Q: What does DFT-r2SCAN give for LaIr₅Pd₂Ga₉ [I4mm, no. 107]?
A: The V/N is 15.7 Å3/atom.

Task: estimate the DFT-r2SCAN result for BaAlH₅ [P2₁, no. 4].
Answer: V/N 11.9 Å3/atom

Task: estimate the DFT-r2SCAN result for BaSnGe₃ [I4mm, no. 107].
Answer: V/N 25.9 Å3/atom

Task: estimate the DFT-HSE06 result for NaLuS2 [R-3m].
Answer: V/N 21.9 Å3/atom
As measured, NaLuS2 (R-3m) has a volume of 21.69 Å³/atom (300 K, diffraction).

Q: What does DFT-r2SCAN give for K₂NbVO₆ [Cm, no. 8]?
A: The V/N is 13.5 Å3/atom.

Q: What does DFT-r2SCAN give for LiSc₂Pb [I4/mmm, no. 139]?
A: The V/N is 22.0 Å3/atom.

Q: What does DFT-r2SCAN give for PdSbAs [P2₁3, no. 198]?
A: The V/N is 20.6 Å3/atom.

Task: estimate the DFT-r2SCAN result for AgPbMgF₇ [Imma, no. 74].
Answer: V/N 16.1 Å3/atom

Q: What does DFT-r2SCAN give for K₃ICl₄ [P3̄m1, no. 164]?
A: The V/N is 35.1 Å3/atom.

Task: estimate the r2SCAN+rVV10 result for HgIn₂S₂ [P3̄m1, no. 164].
Answer: V/N 27.6 Å3/atom

Task: estimate the DFT-r2SCAN result for FeNiSb₂ [P3̄m1, no. 164].
Answer: V/N 18.1 Å3/atom

Task: estimate the rev-vdW-DF2 result for niobium oxide dibromide [P1̄, no. 2].
Answer: V/N 23.0 Å3/atom

Task: estimate the r2SCAN+rVV10 result for K3CuI4 [I-43m].
Answer: V/N 35.7 Å3/atom

Q: What does r2SCAN+rVV10 give for K2CuVO5 [P21/m]?
A: The V/N is 16.4 Å3/atom.

Task: estimate the DFT-r2SCAN result for LiLaF₄ [I4̄, no. 82].
Answer: V/N 14.3 Å3/atom

Q: What does r2SCAN+rVV10 give for Nb3AsCl6 [P-6]?
A: The V/N is 25.4 Å3/atom.